Computed values

Compound & Symmetry & Case & Functional & Remark & Result & expt. \\
\hline
B2 cobalt aluminide & - & (1 1 0) surface plane, 10.0 Å thick film & DFT-PBE & - & work function 4.85 eV & - \\
HfSiGeN4 & Cm & - & DFT-PBEsol & - & density 7.460 g/cm³; mean distance to the nearest neighbour 1.883 Å; lattice constant a 10.18 Å; lattice constant b 5.918 Å; lattice constant c 5.985 Å; β of the conventional cell 124.1 ° & - \\
LaTh3Zn2 & Fmm2 & - & PET-MAD-S 1.6 (machine-learned potential) & - & volume 27.2 Å³ per atom & - \\
3R-molybdenum disulfide & - & 2D slab, 4-layer & PBE+D3(BJ) & doubtful & ionization potential 5.06 eV & MoS2 (2H monolayer, P63/mmc): ionisation energy = 6.02 eV (monolayer, UPS) \\
Ge5Sn & I-4m2 & (1 0 0) surface plane, 8.2 Å slab, dangling bonds saturated with H & DFT-PBEsol & - & distance between the film's outermost nuclei other than H 6.245 Å; shortest distance between two atoms other than H 2.442 Å & - \\
CaCo2Ge2 & I4/mmm & (1 0 1) surface plane, 11.1 Å thick film & DFT-PBE & - & surface energy 1.47 J/m² & - \\
rucklidgeite (PbBi2Te4) & R-3m & neutral H_i, 28-atom simulation cell, with respect to the elemental phases & rVV10 & - & defect formation energy 1.22 eV & - \\
Li3Cd3Ag6Sn4 & Cm & - & rSCAN & - & density of states within about 0.4 eV of the Fermi level 0.230 states/eV per atom & - \\
LiYSe2 & R-3m & Zr_Y, Zr doping level: 14.3% & DFT-r2SCAN & - & lattice constant a 4.018 Å; lattice constant c 19.41 Å; mean distance from the doped site to its 6 nearest neighbours 2.748 Å; change in volume per atom -2.067 % & - \\
LiAlSi2O6 & C2/c & - & PBEsol+D3 & doubtful: it includes the strain energy of another functional's geometry & energy of formation -2.85 eV per atom & formation enthalpy = -3055 kJ/mol (α-spodumene) \\
lanthanum scandate & P3m1 & - & DFT-PBE & - & highest zone-centre vibration of the computed cell 660.6 cm⁻¹ & - \\
SnSSe & P3m1 & Sb_Se, -1.2% (0001) epitaxial strain, dopant fraction 1/9 & DFT (LDA) & doubtful & net spin moment of the cell 0.000 μB; largest spin moment on one atom 0.000 μB & - \\
Bi3SbSe2Te4 & Cm & - & GLLB-SC & - & hole mass (harmonic mean over directions) 0.101 m_e & - \\
Ca2WMoO8 & C2 & N_O (site 1 of 4), N doping level: 12.5% & DFT-PBE & - & net spin moment of the cell 1 μB; largest spin moment on one atom 0.498 μB & - \\
NaLiS2 & P3m1 & - & DFT-PBE & - & hole mass (harmonic mean over directions) 1.556 m_e & - \\
HfZrN2 & I41/amd & (0 0 1) surface plane, 4.6 Å thick film & DFT-PBE & - & density of states within about 0.2 eV of the Fermi level 0.512 states/eV per atom & - \\
Mo2CoNi & Pmmm & (1 1 0) surface plane, 4.3 Å thick film & SevenNet-l3i5 (machine-learned potential) & - & surface energy 1.72 J/m² & - \\
In2Si2O7 & C2/m & neutral Si vacancy, 33-atom cell & HSE06@PBE & doubtful & computed widest gap near the Fermi level 1.211 eV; net spin moment of the cell 4 μB & - \\
AgCuAl & Imm2 & neutral v_Cu, supercell of 27 atoms & r2SCAN+D4 & - & density of states within about 0.4 eV of the Fermi level 0.228 states/eV per atom & - \\
MnSe & P-3m1 & neutral Mn vacancy, 36-atom cell, Se-rich & DFT-PBEsol & - & defect formation energy -0.64 eV & - \\
ZrTiH4 & C2/m & Bi_Zr, site fraction 1/4 & MS2 & - & density of states within about 0.4 eV of the Fermi level 0.354 states/eV per atom & - \\
Ba2ZrSnO6 & Fm-3m & neutral Zr vacancy, 40-atom cell & DFT (LDA) & doubtful: the moment doesn't fit the electron count, so bands are partly filled on this k-mesh & net spin moment of the cell 3.333 μB; largest spin moment on one atom 0.347 μB & - \\
KMo3Te3 & P63/m & (0001) surface plane, 4.6 Å thick film & DFT-PBE & doubtful: it includes the strain energy of another functional's geometry & surface energy 0.81 J/m² & - \\
TaWS3Se & P3m1 & Nb_Ta, Nb doping level: 11.1% & PBE+D3(BJ) & doubtful: the cells may differ in a second way, such as a distortion that only some of them made, so their differences needn't come from the stated change & mean distance from the doped site to its 6 nearest neighbours 2.526 Å; change in volume per atom 0.031 % & - \\
Mo3Ru3Co & R3m & - & DFT-PBEsol & - & lattice constant a 2.699 Å; lattice constant c 46.02 Å; density 11.15 g/cm³; mean distance to the nearest neighbour 2.667 Å; shortest distance between two atoms 2.625 Å & - \\
NbSiC2 & R3m & - & DFT-PBE & - & lattice constant a 3.207 Å; lattice constant c 16.71 Å & - \\
CoCu2S4 & Imma & - & DFT-PBEsol & - & volume 15.3 Å³ per atom & - \\
SnS2 & I-42d & (110) surface, 7.8 Å film & DFT-PBEsol & - & electron affinity 4.91 eV & SnS2 (P-3m1): electron affinity = 4.16 eV (single crystal, 300 K, slight surface contamination, possible band bending, XPS and IPES) \\
ZnAl2 & P-3m1 & Ni substituting for Zn, under -3% of biaxial strain in the (0001) plane ({111} on the underlying cubic axes), 1 in 9 & LAK & doubtful & density of states within about 0.4 eV of the Fermi level 0.318 states/eV per atom & - \\
K2MgH4 & I4/mmm & O_H (2-fold site), doped with 12.5% oxygen and biaxially strained by +3.6% in the (001) plane & DFT-PBEsol & - & net spin moment of the cell 1 μB; largest spin moment on one atom 0.152 μB & - \\
RuCo5 & P2/m & (0 0 1) surface plane, 12.4 Å thick film & PET-OMat-S (machine-learned potential) & - & surface energy 2.18 J/m² & - \\
Pb3SSeTe & I4mm & (1 0 0) surface plane, 8.7 Å thick film & DFT-PBEsol & - & ionization potential 4.65 eV & - \\